Simulation summary

CoMoRu$_4$ (P$\bar{6}$m2, No. 187) by PET-OMat-S (machine-learned potential) => lowest optical phonon frequency at Γ (imaginary shown as negative) 71.75 cm⁻¹
Bi$_2$HgSn$_2$(100) surface (P$\bar{1}$, No. 2), t$_{film}$ = 8.8 Å by HSE06 hybrid DFT => calculated VBM–CBM gap 0.00 eV
In$_4$Y$_3$ (R$\bar{3}$, No. 148), neutral B interstitial defect (B$_{\mathrm{i}}$), 28 atoms/cell by MS-B86bl => near-Fermi-level density of states (DOS, window half-width ≈ 0.4 eV) 0.604 states/eV per atom
kesterite Cu$_2$GeS$_4$Zn (I$\bar{4}$, No. 82) by HLE16 => calculated widest DOS gap near the Fermi level E$_F$ 1.574 eV, calculated electronic gap between occupied and empty levels 1.574 eV [observed: band gap 2.25 eV (single crystal, spectroscopic ellipsometry at room temperature)]
CoAlO4 (Cmmm) by r2SCAN meta-GGA => lattice parameter a 6.033 Å, unit cell dimension b 6.224 Å, unit-cell parameter c 2.828 Å, ρ 4.689 g/cc, mean NN distance 1.833 Å, Co–neighbour distance averaged over the 6 closest atoms 1.836 Å
La$_2$PdZn (P2$_1$/m, No. 11) by HSE06 hybrid DFT => near-Fermi-level density of states (DOS, window half-width ≈ 0.4 eV) 0.722 states/eV per atom
Ir$_2$Mg$_6$Rh, (0001) thin film, thickness t ≈ 8 Å (ordered-cell indices), Hg substitution at the outermost Mg sites by DFT-LDA => near-Fermi-level density of states (DOS, window half-width ≈ 0.2 eV) 0.453 states/eV per atom
IrInO4 (P21/c) by r2SCAN meta-GGA => near-Fermi-level density of states (DOS, window half-width ≈ 0.4 eV) 0.498 states/eV per atom